## PdNb$_{2}$ [Fmmm], (100)-plane biaxial strain: -0.5%
DFT (PBEsol) results
remark: without LO-TO splitting
highest Γ-point phonon frequency: 237 cm^-1

## InCuSb [Fmmm]
r2SCAN meta-GGA results
remark: without LO-TO splitting
highest Γ-point phonon frequency: 147 cm^-1

## GaPdSrBa [R3m]
DFT (PBEsol) results
remark: without LO-TO splitting
highest Γ-point phonon frequency: 180 cm^-1

## Cu$_{3}$As$_{2}$O$_{8}$ [P$\bar{1}$]
MACE-MPA-0 (machine-learned potential) results
remark: not the ground state; without LO-TO splitting
highest Γ-point phonon frequency: 782 cm^-1

## FeNaI$_{4}$ [I$\bar{4}$]
r2SCAN meta-GGA results
remark: not the ground state; without LO-TO splitting
highest Γ-point phonon frequency: 237 cm^-1

## Au$_{2}$RhSc [P4/mmm], +3% uniaxial deformation along [110]
HSE06 hybrid DFT results
remark: without LO-TO splitting
highest Γ-point phonon frequency: 223 cm^-1

## Mg4SSe3 [Pm-3m], -0.8% uniaxial strain along [110]
DFT (PBEsol) results
remark: without LO-TO splitting
highest Γ-point phonon frequency: 248 cm^-1

## MgCa$_{2}$N$_{2}$ [C2/m], (001)-plane biaxial strain: -1%
r2SCAN meta-GGA results
remark: without LO-TO splitting
highest Γ-point phonon frequency: 574 cm^-1

## ZnMg2 [I4/mcm]
PET-OMat-S (machine-learned potential) results
remark: without LO-TO splitting
highest Γ-point phonon frequency: 233 cm^-1

## LaBaTe$_{2}$ [R$\bar{3}$m]
MACE-MPA-0 (machine-learned potential) results
remark: without LO-TO splitting
highest Γ-point phonon frequency: 116 cm^-1

## ZnCaRb$_{2}$F$_{6}$ [Fm$\bar{3}$m]
SevenNet-l3i5+D3(BJ) (machine-learned potential) results
remark: without LO-TO splitting
highest Γ-point phonon frequency: 490 cm^-1

## Li2CuSn [F-43m]
r2SCAN meta-GGA results
remark: without LO-TO splitting
highest Γ-point phonon frequency: 382 cm^-1

## Al$_{2}$Au$_{2}$Se$_{3}$S [Pm]
PET-MAD-S 1.6+D3(BJ) (machine-learned potential) results
remark: without LO-TO splitting
highest Γ-point phonon frequency: 476 cm^-1

## Bi$_{3}$Sn$_{4}$Cs [P4/mmm]
PET-MAD-S 1.6 (machine-learned potential) results
remark: doubtful: it relaxed to a cell whose proportions differ from the given one's by over 8%; without LO-TO splitting
highest Γ-point phonon frequency: 145 cm^-1

## AlIn$_{2}$Sb$_{3}$ [Imm2]
r2SCAN meta-GGA results
remark: without LO-TO splitting
highest Γ-point phonon frequency: 302 cm^-1

## K$_{2}$Mg$_{2}$PBi [P4mm]
PET-MAD-S 1.6 (machine-learned potential) results
remark: without LO-TO splitting
highest Γ-point phonon frequency: 299 cm^-1

## Y$_{3}$AsTe$_{2}$ [P$\bar{3}$m1], (0001)-plane biaxial strain: +0.75%
DFT (PBEsol) results
remark: without LO-TO splitting
highest Γ-point phonon frequency: 210 cm^-1

## MoLi$_{2}$OF$_{5}$ [Cm]
r2SCAN meta-GGA results
remark: without LO-TO splitting
highest Γ-point phonon frequency: 984 cm^-1

## RuPdSi2 [Pmc21]
DFT (PBEsol) results
remark: without LO-TO splitting
highest Γ-point phonon frequency: 457 cm^-1

## ScMgTlI$_{2}$Br$_{4}$ [C2]
r2SCAN meta-GGA results
remark: without LO-TO splitting
highest Γ-point phonon frequency: 269 cm^-1

## Al$_{2}$Hf$_{5}$ [C2/m], pressurized to 6 GPa
r2SCAN meta-GGA results
remark: without LO-TO splitting
highest Γ-point phonon frequency: 310 cm^-1

## AlGaSc$_{2}$N$_{4}$ [I$\bar{4}$]
DFT (PBEsol) results
remark: without LO-TO splitting
highest Γ-point phonon frequency: 642 cm^-1

## KBiS$_{2}$ (potassium bismuth disulfide) [P$\bar{3}$m1]
r2SCAN meta-GGA results
remark: without LO-TO splitting
highest Γ-point phonon frequency: 255 cm^-1

## Zr3CoNi2Zn3 [P-62m]
PET-OMat-S (machine-learned potential) results
remark: without LO-TO splitting
highest Γ-point phonon frequency: 224 cm^-1

## scheelite calcium wolframate, -3% uniaxial deformation along [001]
HSE06 hybrid DFT results
remark: without LO-TO splitting
highest Γ-point phonon frequency: 950 cm^-1
experiment: unstrained CaWO4 (scheelite, I41/a): highest zone-centre phonon 912 cm⁻¹ (quoted from earlier observation)

## KTaO$_{3}$ (potassium tantalum oxide) [Pm$\bar{3}$m]
DFT-LDA results
remark: without LO-TO splitting
highest Γ-point phonon frequency: 563 cm^-1
experiment: highest zone-centre phonon 543 cm⁻¹ (powder, 300 K, infrared reflectivity)

## AuZrGe$_{2}$ [P4/nmm]
SevenNet-l3i5 (machine-learned potential) results
remark: without LO-TO splitting
highest Γ-point phonon frequency: 197 cm^-1

## Hg$_{3}$La$_{2}$Sr [P4/mmm], shear strain of +1.5% between the [100] and [001] directions
DFT (PBEsol) results
remark: without LO-TO splitting
highest Γ-point phonon frequency: 108 cm^-1

## chalcopyrite CdSnAs2 [I-42d], -1.5% biaxial strain in the (100) plane
SG4 results
remark: without LO-TO splitting
highest Γ-point phonon frequency: 229 cm^-1

## Ca$_{2}$HFCl$_{2}$ [P$\bar{4}$m2]
optPBE-vdW results
remark: without LO-TO splitting
highest Γ-point phonon frequency: 931 cm^-1

## Zn$_{2}$Ni$_{3}$CoSc$_{6}$ [I4mm], (001)-plane biaxial strain: +0.8%
r2SCAN meta-GGA results
remark: without LO-TO splitting
highest Γ-point phonon frequency: 275 cm^-1

## Cd$_{4}$SeTe$_{3}$ [Cmmm]
DFT-LDA results
remark: without LO-TO splitting
highest Γ-point phonon frequency: 140 cm^-1